Calculated properties

formula, case, method, Gibbs free energy relative to the stable Pourbaix phases at 1.23 V and pH 0 [eV per atom], "fraction of non-O, non-H atoms dissolved or released as gas at pH 0 and 1.23 V [%]", Pilling–Bedworth ratio for the O-containing solids formed at pH 0 and 1.23 V
brookite TiO2, pH: 0, "a Pourbaix diagram (r²SCAN, with tabulated energies of ions and oxides)", 0.05, 100, 0.0